Simulation summary

B2 WMo [Pm-3m]
functional: DFT-r2SCAN
volume: 15.8 Å³ per atom

body-centered cubic V, pressurized to 4 GPa
functional: PET-OMat-S (machine-learned potential)
volume: 13.1 Å³ per atom
measured: V (Im-3m) at ambient pressure: volume = 13.89 Å³/atom (diffraction)